Calculated properties

According to PBE+D3, a neutral iodine-site vacancy (site 1 of 2) in I2 S1 Sb2 Se1 [Pmn21, orthorhombic] (24-atom supercell, referenced to the pure elements) (remark: doubtful: it includes the strain energy of another functional's geometry) has an E_f of 2.03 eV.
At the revPBE level, a (11-20)-oriented As1 Ga3 Sb2 surface [P3m1, trigonal] (film thickness 6.4 Å) shows a VBM depth below vacuum of 4.57 eV.
At the DFT (r2SCAN) level, sulfur substituting for phosphorus (site 4 of 5) in Al2 Ga3 P5 [Cm, monoclinic] (1 in every 15 substituted) shows a calculated max. energy gap near EF of 1.868 eV and a calculated HOMO-LUMO gap of 0.000 eV.
According to GFN1-xTB (tight binding), C1 Ge3 [P3m1, trigonal] has a DOS near EF (about ±0.4 eV) of 0.131 states/eV per atom.
According to DFT-PBE, Zr2CN [R-3m] has a DOS near EF (about ±0.2 eV) of 0.250 states/eV per atom and an average electron speed at the Fermi level of 8.267 10⁵ m/s.
According to DFT (r2SCAN), oxygen substituting for nitrogen (5-fold site) in N5 Ta4 [I4/m, tetragonal] (1 in every 20 substituted) has an energy of substitution of -1.39 eV.
According to DFT-PBE, La substituting for Sr in Sr2ZnBi2 [Ibam] (25% La) has a unit cell dimension a of 6.988 Å, a lattice constant b of 13.88 Å, a lattice constant c of 6.932 Å, a mean distance between the dopant and its 8 nearest neighbours of 3.386 Å and a relative change in mean atomic volume of -2.329 %.
At the DFT (r2SCAN) level, 3C-SiC shows an atomic volume of 10.4 Å³/atom. Experimentally, SiC (F-43m) has a volume of 10.35 Å³/atom (diffraction).
At the DFT-PBEsol level, a (110)-oriented chalcopyrite AgInSe2 surface (film thickness 6.4 Å) shows a γ_surf of 0.33 J m⁻².
According to HSE06@PBE, a neutral interstitial hydrogen atom in Hf1 O6 Pb2 Zr1 [R3m, rhombohedral] (supercell size: 30 atoms) (remark: doubtful) has a calculated max. energy gap near EF of 1.046 eV.
According to DFT (LDA), a 2D form of Se2 W1 (remark: doubtful) has a work function Φ of 5.14 eV.
According to HSE06+D3(BJ), a (11-20)-oriented Cl1 Li1 surface [P63mc, hexagonal] (film thickness 7.9 Å) has a VBM depth below vacuum of 8.61 eV.
According to DFT (r2SCAN), Cl8 Hf1 Zr1 [P2, monoclinic] (remark: doubtful: it includes the strain energy of another functional's geometry) has an excess enthalpy over a mechanical mixture of P2/c HfCl4 and P2/c ZrCl4 of -0.053 meV/atom.
According to PET-MAD-S 1.6+D3(BJ) (machine-learned potential), Al4 As1 Ga1 P4 [R3m, rhombohedral] has an elastic stiffness coefficient c44 of 41.30 GPa, a Poisson's ratio νH in the Hill approximation of 0.254, a hardness (Vickers, empirical estimate) of 7.061 GPa, a longitudinal acoustic velocity (polycrystalline average) of 6.840 km/s, a polycrystalline transverse sound velocity of 3.928 km/s and a ΘD (elastic) of 473.6 K.
At the PBE+D3(BJ) level, HfNbSe4 [P2/m] shows a formation energy from the elements of -1.05 eV atom⁻¹.
At the DFT (LDA) level, chlorine substituting for oxygen (4-fold site) in orthorhombic LaLuO3 (dopant: Cl, 8.33%) (remark: doubtful) shows a M_tot per cell of 0.000 Bohr magnetons and a maximum spin magnetic moment on a single atom of 0.000 Bohr magnetons.
According to DFT-PBE, Mg1 O6 Zn5 [P-3m1, trigonal] has a bulk modulus K of 163 GPa.
According to r2SCAN+rVV10, LuTaS2Se2 [Pm] has a formation energy from the elements of -1.46 eV atom⁻¹.
According to MACE-MPA-0 (machine-learned potential), Cd1 Zn1 [C2/m, monoclinic] has a ΔE_mix vs. P63/mmc Zn and P63/mmc Cd of 52.38 meV/atom.
At the DFT (r2SCAN) level, a neutral copper-site vacancy in L12 AuCu3 (supercell size: 32 atoms) shows a DOS near EF (about ±0.4 eV) of 0.274 states/eV per atom.
At the DFT (r2SCAN) level, Ag1 Li2 P1 [P63/mmc, hexagonal] shows a unit cell dimension a of 4.331 Å and a lattice constant c of 7.610 Å.
According to MACE-MPA-0 (machine-learned potential), D0a NbNi3 has an atomic volume of 12.5 Å³/atom. Measurements on it find a volume of 12.44 Å³/atom (diffraction).
According to DFT (LDA), a sheet of BP [P63/mmc] (3 layers) has a conduction band minimum below the vacuum level of 5.29 eV.
According to DFT-PBE, a (001)-oriented In2 Pt1 Sr1 surface [Cmcm, orthorhombic] (film thickness 12.0 Å) has a γ_surf of 0.79 J m⁻².